First-principles data

| Compound | Space group | Case | measured | Functional | Remark | Result |
|---|---|---|---|---|---|---|
| MgSc5Mn3Ni3 | Imm2 | - | - | PBEsol | - | mean density of states in a window of roughly ±0.4 eV centred on E_F 1.257 states/eV per atom; DOS spin polarization near E_F -51.38 %; largest on-site spin moment 2.976 Bohr magnetons |
| Fe5Pd6Ge | Immm | fixed Fe5Ni6Ge cell | - | PBEsol | - | mean density of states in a window of roughly ±0.4 eV centred on E_F 0.757 states/eV per atom; DOS spin polarization near E_F -27.18 %; largest on-site spin moment 2.523 Bohr magnetons |
| Ba2Cu2BiAs | P-6m2 | - | - | LDA | - | mean density of states in a window of roughly ±0.4 eV centred on E_F 0.237 states/eV per atom |
| Sn2C9Si5 | R3m | - | - | BEEF-vdW | doubtful | mean density of states in a window of roughly ±0.4 eV centred on E_F 0.135 states/eV per atom |
| UIr | P21/c | uniaxial strain ε = +3% along [010] | unstrained UIr (P21/c): ordered moment 0.6 μB (for U) | optPBE-vdW | - | mean density of states in a window of roughly ±0.4 eV centred on E_F 2.447 states/eV per atom; DOS spin polarization near E_F 46.56 %; largest on-site spin moment 1.452 Bohr magnetons |
| Rh4CoNiAl6 | C2/m | - | - | SOGGA11 | - | mean density of states in a window of roughly ±0.4 eV centred on E_F 0.476 states/eV per atom |
| Nb2Fe3Co | P63/mmc | 8 GPa | - | PBEsol | - | mean density of states in a window of roughly ±0.4 eV centred on E_F 1.278 states/eV per atom; DOS spin polarization near E_F 8.30 %; largest on-site spin moment 0.833 Bohr magnetons; magnetocrystalline anisotropy per atom (positive favours an easy axis over an easy plane) 0.018 meV/atom; K_u 0.237 MJ/m³; orbital moment of the most magnetic element 0.019 Bohr magnetons |
| V10NbW | C2/m | atomic ordering with Immm symmetry | - | r2SCAN+SOC | - | mean density of states in a window of roughly ±0.4 eV centred on E_F 1.451 states/eV per atom |
| InFe5S8 | C2/m | - | - | PBEsol | - | mean density of states in a window of roughly ±0.4 eV centred on E_F 0.786 states/eV per atom; DOS spin polarization near E_F -14.20 %; largest on-site spin moment 0.944 Bohr magnetons |
| TaGe2 | Pnma | uniaxial strain ε = +1% along [100] | - | r²SCAN | - | mean density of states in a window of roughly ±0.4 eV centred on E_F 0.427 states/eV per atom; strain energy 1.081 meV/atom; longitudinal stress in uniaxial tension (+) or compression (−) 2.236 GPa |
| HfZr3Ti3In | P3m1 | - | - | PBEsol | - | mean density of states in a window of roughly ±0.4 eV centred on E_F 1.135 states/eV per atom |
| Ta2Co2GeSi | Pmc21 | - | - | r²SCAN | - | mean density of states in a window of roughly ±0.4 eV centred on E_F 0.426 states/eV per atom |